Simulation summary

Pb4Cd2Se5S (space group C2/m); DFT (r2SCAN) (remark: doubtful: the cell and its end members may not have kept one structure); formation energy referenced to the Immm phases of Pb₂CdS₃ and Pb₂CdSe₃: 1.600 meV atom⁻¹
SiO2 (space group I4/m); hybrid DFT (HSE06); computed direct gap E_g,dir: 8.605 eV; vs measured: SiO2 (P42/mnm): optical gap = 8.75 eV (single crystal, 290 K, optical absorption threshold)